| Crystal | Symmetry | Method | K0 [GPa] | lab value |
|---|---|---|---|---|
| ordered Zn0.25Hg0.75S | P6_3mc, no. 186 | MACE-MPA-0 (machine-learned potential) | 52 | - |
| AlY6Sb2 | P-62m, no. 189 | PBEsol | 62 | - |
| SnMgCs2 | Cmcm, no. 63 | HSE06 | 12 | - |
| In6GaN7 | R-3 | PBEsol | 182 | - |
| GaBeSiN3 | Cc, no. 9 | SevenNet-l3i5 (machine-learned potential) | 206 | - |
| WTiZrSi2 | Cmmm, no. 65 | HSE06 | 191 | - |
| RhIr2Fe | I4/mmm, no. 139 | PET-OMat-S (machine-learned potential) | 164 | - |
| RbNaPb2Sb2 | Cm | r2SCAN | 21 | - |
| Mg4TeSeCl4 | C2/m, no. 12 | r2SCAN+D3(BJ) | 31 | - |
| Mo3Co5 | Cmmm | HSE06 | 290 | - |
| ordered CdSnP0.5Sb1.5 | C2, no. 5 | PBEsol | 47 | - |
| Bi2PtNi | P-3m1, no. 164 | PET-OMat-S (machine-learned potential) | 93 | - |
| ordered NbRhAs0.75P0.25 | Pm, no. 6 | r2SCAN | 219 | - |
| ordered In0.5Al0.25Ga0.25P0.5As0.5 | P2, no. 3 | PET-OMAD-S (machine-learned potential) | 65 | - |
| Sn2Ca | R-3m, no. 166 | SevenNet-0 (machine-learned potential) | 29 | - |
| InCuSe2 | C2, no. 5 | r2SCAN+D3(BJ) | 29 | InCuSe2 (I-42d): bulk modulus 72 GPa (X-ray diffraction in a diamond anvil cell) |
| ordered Sr1.5Ca0.5GeS4 | C2, no. 5 | PET-OMat-S (machine-learned potential) | 41 | - |
| CoIrAl2O8 | Immm | r2SCAN | 243 | - |
| RhLaSi2 | Cmcm, no. 63 | PET-OMat-S (machine-learned potential) | 107 | - |
| ordered In0.5Al0.5P0.25Sb0.75 | Cmm2, no. 35 | r2SCAN | 55 | - |
| Mg3ZnIn2 | P4/mmm | MACE-MPA-0 (machine-learned potential) | 41 | - |
| LiCd2GaSeS3 | Cm | PBEsol | 51 | - |
| SnZr2 | P6_3/mmc, no. 194 | PBEsol | 117 | - |
| MgYPt4Al2 | R-3m | PBEsol | 139 | - |